Sc<sub>7</sub>Pt<sub>2</sub>Te<sub>2</sub> [Imm2]
functional: HSE06
calculated E<sub>g</sub>: 0.00 eV

CaTi<sub>2</sub>SnO<sub>6</sub> [Pmc2<sub>1</sub>]
functional: DD-RSH-CAM with spin-orbit coupling
calculated E<sub>g</sub>: 3.15 eV

Sr7CdSn8F48 [Fm-3m]
functional: r²SCAN0
calculated E<sub>g</sub>: 9.15 eV

CuAl<sub>8</sub>W<sub>7</sub>O<sub>32</sub> [C2]
functional: r²SCAN+U
calculated E<sub>g</sub>: 1.24 eV

PtSn15Te16 [Im-3m]
functional: HSE06
calculated E<sub>g</sub>: 0.00 eV

Sr3(BO3)2 [R-3c]
functional: HSE06
calculated E<sub>g</sub>: 6.41 eV

MgCd2S3 [Cmc21]
functional: HSE06
calculated E<sub>g</sub>: 2.94 eV

HgBeSe<sub>2</sub> [I-42d]
functional: HSE06
calculated E<sub>g</sub>: 1.89 eV

LaIn<sub>15</sub>Sb<sub>16</sub> [Cm]
functional: HSE06
calculated E<sub>g</sub>: 0.46 eV

LiRh<sub>2</sub>Sb [Fm-3m]
functional: r²SCAN
calculated E<sub>g</sub>: 0.00 eV

GdB<sub>2</sub>O<sub>4</sub>F [P2<sub>1</sub>/c]
functional: HSE06
calculated E<sub>g</sub>: 6.93 eV

BaCo<sub>2</sub>P<sub>2</sub> [I4/mmm]
functional: r²SCAN
calculated E<sub>g</sub>: 0.00 eV

Sn<sub>8</sub>Ge<sub>7</sub>VF<sub>48</sub> [Fmmm]
functional: r²SCAN0
calculated E<sub>g</sub>: 3.72 eV

Sc<sub>2</sub>O<sub>2</sub>Te [I4/mmm]
functional: r²SCAN
calculated E<sub>g</sub>: 0.36 eV

AgTe<sub>2</sub> [Pa-3]
functional: HSE06
calculated E<sub>g</sub>: 0.00 eV

PtICl [P-1]
functional: r²SCAN+rVV10
calculated E<sub>g</sub>: 1.47 eV

CdSiP2 [P-4m2]
functional: HSE06
calculated E<sub>g</sub>: 1.19 eV
measured: CdSiP2 (chalcopyrite, I-42d): band gap 2.2 eV (298 K)

ordered Mg<sub>0.5</sub>Zn<sub>0.5</sub>S [P-4m2]
functional: DD-RSH-CAM with spin-orbit coupling
calculated E<sub>g</sub>: 4.71 eV

Cu<sub>8</sub>CoGa<sub>7</sub>O<sub>16</sub> [P1]
functional: HSE06
calculated E<sub>g</sub>: 0.27 eV

K2SiTe5 [I4/mcm]
functional: HSE06
calculated E<sub>g</sub>: 1.10 eV

BaMg2Cl6 [P-31m]
functional: HSE06
calculated E<sub>g</sub>: 6.95 eV

Sn<sub>2</sub>Te<sub>5</sub> [C2/m]
functional: HSE06 with spin-orbit coupling
calculated E<sub>g</sub>: 0.00 eV

In<sub>2</sub>AlSb<sub>3</sub> [I-4m2]
functional: HSE06
calculated E<sub>g</sub>: 0.94 eV

B-niobium pentoxide
functional: DD-r²SCANH with spin-orbit coupling
calculated E<sub>g</sub>: 4.59 eV
measured: Nb2O5 (phase not stated): band gap 3.48 eV

spinel magnesium scandium selenide [Fd-3m]
functional: G0W0 with spin-orbit coupling
calculated E<sub>g</sub>: 2.64 eV
measured: band gap 2.3 eV (powder, optical absorption)

Zn<sub>2</sub>TaN<sub>3</sub> [Cmc2<sub>1</sub>]
functional: HSE06
calculated E<sub>g</sub>: 3.45 eV
measured: Zn2TaN3 (alloy, P63mc): band gap 2.4 eV (film, UV-Vis absorption)

BaCd<sub>15</sub>O<sub>16</sub> [Im-3m]
functional: HSE06
calculated E<sub>g</sub>: 0.91 eV

TlCaBr<sub>3</sub> (thallium calcium bromide) [Cmcm]
functional: G0W0 with spin-orbit coupling
calculated E<sub>g</sub>: 5.58 eV

Cd<sub>3</sub>Te<sub>2</sub>Se [Cc]
functional: DD-r²SCANH with spin-orbit coupling
calculated E<sub>g</sub>: 1.55 eV

Ba<sub>3</sub>ZnO<sub>4</sub> [R-3c]
functional: HSE06
calculated E<sub>g</sub>: 3.48 eV

La<sub>3</sub>BiO<sub>7</sub> [Cmcm]
functional: HSE06
calculated E<sub>g</sub>: 2.72 eV

BaCa2O3 [P-3m1]
functional: r²SCAN0
calculated E<sub>g</sub>: 4.88 eV